Computed values

C2H8MnN2O4Te2 (P21/c), at 8 GPa; revM11; magnetic moment 0.3 μB/atom
C5H13N3O3 (No. 2), +2% (001) biaxial strain; r²SCAN+D3(BJ); lattice constant a 6.543 Å; lattice constant b 6.816 Å; lattice constant c 10.16 Å; density 1.266 g/cm³; mean distance to the nearest neighbour 1.109 Å; shortest distance from C to its first shell of neighbours 1.089 Å [experiment: C5H13N3O3 (P-1): a = 6.439, b = 6.765, c = 10.527 Å (single crystal, 120 K, single-crystal X-ray diffraction, on the paper's own axes)]
Na4TeO5 (No. 79), +1% biaxial strain in (110), no Poisson relaxation; PET-OMAD-S (machine-learned potential); energy relative to the unstrained cell 0.848 meV/atom; mean in-plane stress, positive in tension 0.994 GPa
YNaSn2S4 (No. 10); SCAN+rVV10; volume 23 Å³/atom
2H-Si0.5Ge0.5; TPSS; computed band gap 0.5 eV [experiment: Si0.5Ge0.5 (alloy, amorphous): optical gap = 1.43 eV (film, hydrogenated a-Si,Ge:H, about 50 at.% Ge, magnetron sputtered, Tauc plot)]
CaYSe2 (No. 166); GGA-PBEsol; density of states within about 0.4 eV of the Fermi level 0.350 states/eV per atom; energy relative to the P4/mmm order -2.961 meV/atom
CrN (No. 139), +1% (110) biaxial strain; r²SCAN; volume 9 Å³/atom [experiment: unstrained CrN (Fm-3m): volume = 8.92 Å³/atom (diffraction)]
SbGaO3 (No. 62); PET-OMat-S (machine-learned potential); shear modulus (Hill average) 65.04 GPa; Young's modulus (Hill average) 169.9 GPa; Poisson's ratio (Hill average) 0.306; longitudinal speed of sound in a polycrystal 5.878 km/s; transverse speed of sound in a polycrystal 3.108 km/s; elastic Debye temperature 454.2 K
RuNiAu5Al (No. 25); SevenNet-l3i5 (machine-learned potential); lowest optical phonon at the zone centre (negative if imaginary) 46.89 cm⁻¹
rock-salt BaS (Fm-3m); GGA-PBEsol (remark: without LO-TO splitting); highest zone-center phonon 147 cm-1 [experiment: highest zone-centre phonon = 150 cm⁻¹ (infrared reflection TO mode)]
ordered Mg0.4Zn0.6S0.2Se0.8 (No. 160); PET-MAD-S 1.6 (machine-learned potential); formation energy -1.1 eV/atom
La3RuSn (No. 221); GGA-PBEsol; density of states within about 0.2 eV of the Fermi level 0.579 states/eV per atom; shear modulus (Hill average) 28.23 GPa; Young's modulus (Hill average) 73.11 GPa; elastic constant C11 105.5 GPa; elastic constant C12 36.32 GPa; elastic constant C44 24.64 GPa
HfSnS2Te2 (No. 164), +2% biaxial strain in (0001), no Poisson relaxation; DFT-LDA; density of states within about 0.2 eV of the Fermi level 0.188 states/eV per atom
Ag7Zr6F31 (No. 148), uniaxial [11-20] strain of +1%; r²SCAN; energy relative to the unstrained cell 0.332 meV/atom; uniaxial stress, positive in tension 0.848 GPa
HgAsP (No. 160); r²SCAN; hole mass (harmonic mean over directions) 0.389 m_e
ordered Mg0.5Hg0.25Zn0.25S (No. 8), -3% (010) biaxial strain; r²SCAN; volume 22 Å³/atom